[GGA-PBEsol] CaO4Ru (I4_1/a), +1% biaxial strain in the (001) plane: lowest optical phonon at the zone centre (negative if imaginary) = 56.60 cm⁻¹
[PBE0] 3R-copper indium oxide, +2.4% shear strain between [0001] and [1-100] (remark: without LO-TO splitting): highest zone-center phonon = 677 cm⁻¹; vs experiment: unstrained CuInO2 (3-layer polytype, R-3m): highest zone-centre phonon 678 cm⁻¹ (powder, Raman)
[r²SCAN] IrP2Y (I-4m2), on the lattice of YNiP2 (remark: without LO-TO splitting): highest zone-center phonon = 487 cm⁻¹
[GGA-PBEsol] CdMgTe3Zn (Cm): electron effective mass = 0.11 electron masses
[r²SCAN] AsCaK (P4/nmm): formation energy = -1.04 eV per atom
[PET-MAD-S 1.6+D3(BJ) (machine-learned potential)] Al2MgTe4 (R-3m): volume = 30.5 Å³ per atom
[MACE-MPA-0 (machine-learned potential)] Bi2S3SbSc6 (C2/m), +1.6% uniaxial strain along [010], other dimensions held: lowest optical phonon at the zone centre (negative if imaginary) = 64.94 cm⁻¹
[PET-OMAD-S (machine-learned potential)] Ti3Pt3Ge2C (I-4m2): elastic constant C44 = 33.19 GPa, Poisson's ratio (Hill average) = 0.421, longitudinal speed of sound in a polycrystal = 4.531 km/s, transverse speed of sound in a polycrystal = 1.674 km/s, elastic Debye temperature = 223.7 K